First-principles data

Ca1 I1 N1 Na2 [P4/mmm], -3% strain applied along the [100] axis
functional: PBE0+D4
calculated band gap: 1.7 eV

O4 P1 V1 [Cmmm], biaxially strained by -2.4% in the (001) plane
functional: DFT (r2SCAN)
calculated band gap: 0.5 eV

Co2HfSi2 [I4/mmm], +2.4% biaxial strain in the (001) plane, other dimensions held
functional: LDA (VWN)
calculated band gap: 0.0 eV

Ga1 Sb2 Tl1 [P-4m2]
functional: revPBE
calculated band gap: 0.0 eV

NaCl-type lithium bromide
functional: GW (G₀W₀@PBEsol)
calculated band gap: 7.2 eV
experiment: band gap 7.9 eV

In3 Mg3 Si2 [Pm], biaxially strained by -3.6% in the (001) plane
functional: DFT-PBE
calculated band gap: 0.0 eV

Os4CdB4Pb [Cmmm]
functional: DFT (r2SCAN)
calculated band gap: 0.0 eV

Ge2 In6 O9 Pt1 [Fm-3m]
functional: HSE06@PBE
calculated band gap: 2.3 eV

Fe1 Mn1 Ni1 Pd1 [Pmmm]
functional: DFT (r2SCAN)
calculated band gap: 0.0 eV

zinc thioindate (ZnIn2S4), atomically thin sheet, in-plane strain: -1.2%, biaxial
functional: HSE06+D3(BJ)
calculated band gap: 0.2 eV

cubic perovskite KMgF3 [Pm-3m]
functional: RPBE
calculated band gap: 6.8 eV

Cl4 I4 Sb1 V1 [Pmmm], applied [100]–[001] shear of +4.5%
functional: r²SCAN+rVV10
calculated band gap: 0.0 eV

ordered Cd0.5Zn0.5O [P3m1], biaxially strained by +0.5% in the (0001) plane
functional: HSEsol
calculated band gap: 1.3 eV

Ga1 Nb1 O6 Sr2 [Fm-3m]
functional: rSCAN
calculated band gap: 3.8 eV
experiment: Ga1 Nb1 O6 Sr2 (I4/m): band gap 3.8 eV (powder, diffuse reflectance)

ordered Hf0.8Zr0.2N [R-3m], biaxially strained by -1.5% in the (0001) plane, cell otherwise fixed
functional: DFT-PBE
calculated band gap: 0.0 eV

CdMnS2 [Cm]
functional: DFT-PBE
calculated band gap: 1.3 eV
experiment: Mn0.5Cd0.5S (alloy): optical gap 2.24 eV (powder, direct-gap plot, (αhν)^2, diffuse reflectance Tauc plot)

Ga2 Ge1 Mg1 N4 [I-4]
functional: HSE06@PBE
calculated band gap: 3.3 eV

ordered ReSe1.5Te0.5 [P3m1], using the W2Se3Te cell parameters
functional: PW91
calculated band gap: 0.0 eV

ZnTe [R3m]
functional: hybrid DFT (HSE06)
calculated band gap: 2.3 eV
experiment: ZnTe (phase not stated): band gap 2.26 eV (300 K, direct; zincblende and wurtzite not distinguished)

NiGe [Pnma], on the lattice of PtGe
functional: DFT-PBEsol
calculated band gap: 0.0 eV

1T-stannic selenide [P-3m1], +2% strain applied along the [1-100] axis
functional: HSE06@PBE
calculated band gap: 0.8 eV
experiment: unstrained SnSe2 (P-3m1): band gap 1.0 eV

Ge2 Pb9 Sn3 [R3m]
functional: DFT-PBE
calculated band gap: 0.0 eV

PdTaVS6, sheet
functional: hybrid DFT (HSE06)
calculated band gap: 0.0 eV

ordered K0.5Na0.5H2N [Pm], under 4.5 GPa
functional: HSE06@PBE
calculated band gap: 3.6 eV